Formula & Space group & expt. & Theory & Bulk modulus [GPa] \\
\hline
Hf1 Ni3 Si2 & No. 12 & - & r2SCAN & 197 \\
S5 Sb1 Sc6 & No. 12 & - & r2SCAN+rVV10 & 99 \\
PrLuO3 & Pnma & - & r2SCAN & 158 \\
rhombohedral boron carbide & - & bulk modulus = 255 GPa & r2SCAN & 234 \\
Li2CaGeSe4 & I-42m & - & r2SCAN & 38 \\
Ba16 Ge16 Si15 W1 & No. 146 & - & r2SCAN & 51 \\
Co1 Cu1 Sc2 Sn2 & No. 26 & - & r2SCAN & 90 \\
marshite (copper(I) iodide) & - & bulk modulus = 36.6 GPa (powder, high-pressure neutron diffraction) & r2SCAN & 44 \\
Mg2TiN2 & P-3m1 & - & r2SCAN+rVV10 & 130 \\
Al8 Co1 Hf2 & No. 123 & - & r2SCAN & 120 \\
In1 Ru4 Zr3 & No. 229 & - & r2SCAN & 194 \\
Ga20 O48 Os1 Sc11 & No. 1 & - & r2SCAN & 173 \\
S4 Sb2 Sr1 & No. 14 & - & r2SCAN+rVV10 & 34 \\
Be1 Co2 Si1 & No. 225 & - & r2SCAN & 241 \\
Eu1 In1 N1 & No. 63 & - & r2SCAN & 76 \\
bismuth manganite (BiMnO3) & No. 15 & - & r2SCAN+U & 105 \\
Mg1 Ni1 O6 Si2 & No. 15 & - & r2SCAN+U & 130 \\
Al5 Mn3 & No. 139 & - & r2SCAN & 99 \\
CuPt-type PdAg & - & - & r2SCAN & 143 \\
Cd1 Na4 P2 & No. 166 & - & r2SCAN & 26 \\
PrTi6Sb7O24 & P1 & - & r2SCAN & 65 \\
Al1 O1 Sc3 & No. 221 & - & r2SCAN & 109 \\
hexagonal perovskite barium nickelate & - & - & r2SCAN & 99 \\
Sr2Au3Si & Cm & - & r2SCAN & 59 \\